When Ca₂InCl₅ [P2₁/c, #14] is calculated with a hybrid's calculation of manganese's light (HSE06 ΔSCF on r2SCAN+U's structure, scaled to measurement), the energy of Mn²⁺'s emission is 2.07 eV.

We ran optB86b-vdW on NaNb₂Te₄ [P3m1, #156] and found that its magnetic moment is 0.00 μB per atom.

When barium monogermanide [Cmcm, #63] is calculated with r2SCAN+rVV10, the bulk modulus is 35 GPa.

When a (201̄) slab of eta2-CuAl is calculated with r2SCAN+rVV10, the surface energy is 1.73 J/m².